First-principles data

## CaCu5-type SrPt5
PET-OMAD-S (machine-learned potential) results
volume: 18.3 Å³/atom
experimental value: volume 18.35 Å³/atom (diffraction)

## InGa2As3 (space group I-4m2, tetragonal), biaxially strained by +2.4% in the (001) plane
PBE+D3(BJ) results
remark: without LO-TO splitting
top optical phonon: 246 cm-1

## In3AlN4 (space group Cm, monoclinic)
PBEsol results
lowest optical phonon at the zone centre (negative if imaginary): 88.30 cm⁻¹

## Pd3NiSi4 (space group R3)
PBEsol results
density: 7.630 g/cm³
mean distance to the nearest neighbour: 2.459 Å
lattice constant a: 6.774 Å
lattice constant c: 8.056 Å
mean distance from the Pd site to its 13 nearest neighbours: 2.728 Å

## ZrNbF6 (space group I4/mmm, tetragonal), at the lattice parameters of ZrVF6
MACE-MPA-0 (machine-learned potential) results
elastic constant C11: 263.6 GPa
elastic constant C12: 32.57 GPa
elastic constant C44: -17.23 GPa

## Mo2CoNi2 (space group I4mm, tetragonal)
r²SCAN results
density of states within about 0.2 eV of the Fermi level: 0.810 states/eV per atom
spin polarisation near the Fermi level: -39.31 %
largest spin moment on one atom: 1.540 μB

## AgAl (space group P-3m1)
PET-OMAD-S (machine-learned potential) results
volume: 16.3 Å³/atom
experimental value: AgAl (R-3m): volume 17.18 Å³/atom (diffraction)

## Ba3TiO5 (space group I4/mcm, tetragonal), (110) in-plane biaxial strain of +1%, no out-of-plane cell relaxation
PBE results
mean distance to the nearest neighbour: 2.254 Å
shortest distance from O to its first shell of neighbours: 1.830 Å
longest distance from O to its first shell of neighbours: 3.025 Å

## B1 HfC, biaxially strained by -3% in the (001) plane
PBE results
volume: 12.0 Å³/atom

## CoCl2 (space group P-3m1, trigonal), at the lattice parameters of CoBr2
HSE06 results
largest spin moment on one atom: 2.720 μB
experimental value: unstrained CoCl2 (rhombohedral, R-3m): ordered moment 3.1 μB (for Co, neutron diffraction)

## W2Mo3 (space group Fmmm)
PBEsol results
lattice constant a: 3.140 Å
lattice constant b: 4.442 Å
lattice constant c: 22.24 Å
density: 14.04 g/cm³
mean distance to the nearest neighbour: 2.715 Å

## LuHf2Zr (space group Pmm2)
SevenNet-0 (machine-learned potential) results
lowest optical phonon at the zone centre (negative if imaginary): 38.87 cm⁻¹